First-principles data

Mo2SSe2Te (space group #11), (001) biaxial strain, ε = -1.2%; r2SCAN+D3(BJ); electron effective mass: 0.61 m₀
CrCuO2 (space group #12), under an applied pressure of 20 GPa; mBJ; net magnetization: 0.00 μ_B/atom
N2OSi2 (space group #36); PET-MAD-S 1.6 (machine-learned potential); volume per atom: 11.9 A^3/atom [observed: volume 11.82 Å³/atom (diffraction)]
Fe2MnNi7Pd2 (space group #99), (001) biaxial strain, ε = -1%; PET-OMat-S (machine-learned potential); volume per atom: 11.9 A^3/atom
GeSiO4 (space group Cmmm), +3% biaxial strain in the (001) plane, other dimensions held; HSE06@PBE; computed direct gap Eg,dir: 4.370 eV
Ge2NbO6Zr (space group #25); MACE-MPA-0 (machine-learned potential); volume per atom: 14.4 A^3/atom
SnGe (space group Fm-3m); GGA-PBE; DOS within ~0.2 eV of EF: 0.551 states/eV per atom
Br4GeSr4 (space group #215), at the lattice parameters of Ca4GeBr4; GGA-PBEsol (remark: without LO-TO splitting); highest optical phonon frequency at Γ: 202 1/cm
CdZnS2 (space group P3m1), -1% biaxial strain in the (0001) plane; Stillinger-Weber (force field); strain energy per atom: 2.160 meV atom⁻¹; mean in-plane stress (negative in compression): -1.569 GPa
Cu2SeTe (space group P-6m2), -0.8% uniaxial strain along [0001]; PET-OMAD-S (machine-learned potential); wavenumber of the lowest-lying optical phonon at the Brillouin zone centre (negative if imaginary): 93.47 1/cm
Si2Sn (space group #119); GFN1-xTB (tight binding); wavenumber of the lowest-lying optical phonon at the Brillouin zone centre (negative if imaginary): 36.77 1/cm
HgCr2S4 (space group Fd-3m); r2SCAN meta-GGA; net magnetization: 0.86 μ_B/atom [observed: saturation moment per atom 0.8571 μB (2 K, SQUID magnetometry)]
MoO3 (space group #33); RPBE (remark: doubtful); hole eff. mass (directional harmonic avg.): 3.638 m₀
γ-Fe2O4Si, at the lattice parameters of Co2SiO4; DFT-LDA; computed band gap Eg: 0.00 eV
BiCl2CuS (space group #63), ε_[100] = -1%, uniaxial; PBE+D3(BJ); cell length a: 3.974 Å; unit-cell edge length b: 12.62 Å; unit-cell edge length c: 8.472 Å; ρ: 5.869 g/cm³; ⟨dNN⟩: 2.554 Å; shortest bond length from Bi to its first coordination sphere: 2.696 Å [observed: BiCl2CuS (orthorhombic Cmcm): a = 3.978, b = 12.763, c = 8.604 Å (precession-assisted 3D electron diffraction, on the paper's own axes)]
Pb3Si5 (space group #25), ε_[100] = +1%, uniaxial; r2SCAN meta-GGA; volume per atom: 27.0 A^3/atom